DFT results

1. FeB-type ZrSi, (001)-oriented surface, 7.9 Å thick layer: DFT (LDA) electron work function 4.12 eV
2. PtCdPb (space group #129), (100)-oriented surface, 11.8 Å thick layer: DFT (PBE) electron work function 4.00 eV
3. 4H-Ag (space group #194), (0001)-oriented surface, 16.4 Å thick layer: PBE+D3(BJ) electron work function 4.44 eV [lab value: Ag (fcc polycrystalline, Fm-3m): work function 4.4 eV (UPS)]
4. W2GeSi3 (space group Cmmm), (010) surface, 11.9 Å film: r²SCAN+SOC electron work function 4.52 eV
5. Pd7Ga3 (space group C2/m), (010) surface, 6.2 Å film: vdW-DF electron work function 4.56 eV
6. Si$_{2}$CGe (space group #160), (11-20)-oriented surface, 5.3 Å thick layer: revPBE electron work function 4.89 eV
7. orthorhombic perovskite CaRuO$_{3}$, (100)-oriented surface, 11.1 Å thick layer: DFT (PBE) electron work function 4.43 eV
8. Hf$_{2}$NbTi$_{2}$C$_{5}$ (space group #44), (010)-oriented surface, 6.7 Å thick layer: DFT (r2SCAN) electron work function 3.81 eV
9. TaMoC$_{2}$ (space group #187), (11-20)-oriented surface, 7.4 Å thick layer: DFT (PBEsol) electron work function 4.22 eV
10. MnP-type PdGe (space group #62), (010)-oriented surface, 3.6 Å thick layer: DFT (PBEsol) electron work function 4.80 eV
11. MoPt2-type VPt$_{2}$, (001)-oriented surface, 4.2 Å thick layer: DFT (r2SCAN) electron work function 5.54 eV
12. LuThAl$_{6}$ (space group #187), (11-20)-oriented surface, 6.3 Å thick layer: r²SCAN+D3(BJ)-ATM electron work function 3.85 eV